DFT results

Calculations on orthorhombic Ba2SrTi3O9 (Cmmm) ([100] axis strained by +2.4%, remaining dimensions unchanged) with DFT-r2SCAN yield a mean nearest-neighbour distance of 2.154 Å, a shortest bond length from Ti to its first coordination sphere of 1.984 Å and a maximum first-shell Ti–neighbour separation r_max of 2.034 Å. Calculations on tetragonal barium titanate (P4mm) ([001] axis strained by +2.4%, remaining dimensions unchanged) with DFT-PBE yield a mean nearest-neighbour distance of 2.091 Å, a shortest bond length from Ti to its first coordination sphere of 1.803 Å and a maximum first-shell Ti–neighbour separation r_max of 2.012 Å. Calculations on β-silicon nitride (-1.5% equibiaxial strain in (0001)) with PBE+D3 yield a V/N of 10.3 Å^3/atom. In the lab, unstrained Si3N4 (P63/m) shows a volume of 10.42 Å³/atom (diffraction). Calculations on orthorhombic Sc2In3AlN6 (Fmmm) (strained +0.75% in shear between [010] and [001]) with SevenNet-l3i5 (machine-learned potential) yield a strain energy of 0.209 meV/atom and a σ_shear of 0.745 GPa. With DFT-r2SCAN, we obtain for monoclinic W3MoGeSi7 (Cm) (+3.6% equibiaxial strain in (001)) a density of states within about 0.4 eV of the Fermi energy of 0.131 states/eV per atom, a strain energy of 52.84 meV/atom and a direction-averaged in-plane stress σip (positive for tension) of 16.04 GPa. With DFT-PBEsol, we obtain for trigonal Ni2NBr (P3m1) (at a pressure of 20 GPa) a lattice constant a of 3.116 Å, a c lattice constant of 5.762 Å, a ρ of 7.240 g/cm3, a mean nearest-neighbour distance of 1.906 Å, a shortest bond length from N to its first coordination sphere of 1.730 Å and a maximum first-shell N–neighbour separation r_max of 1.801 Å. With DFT (LDA), we obtain for MgCoO2 (Pmmm) (-2% biaxial strain in the (100) plane) (remark: doubtful) a density of states within about 0.4 eV of the Fermi energy of 0.813 states/eV per atom. Calculations on high quartz (silica) with PBE+D3(BJ) yield a calculated band gap of 5.54 eV. Measurements on SiO2 (amorphous) find a band gap of 8.9 eV (approximate).